Computed values

1. AlZn (R-3m, no. 166): DFT-PBE lattice constant a 2.868 Å, lattice parameter c 13.34 Å, density 4.840 g/cm3, mean nearest-neighbour distance 2.773 Å, smallest interatomic separation 2.773 Å
2. icosahedral boron arsenide (B6As): DFT-PBEsol lattice constant a 6.131 Å, lattice parameter c 11.85 Å; vs experiment: a = 6.135, c = 11.894 Å (rhombohedral, alpha-boron related, hexagonal setting, powder X-ray diffraction)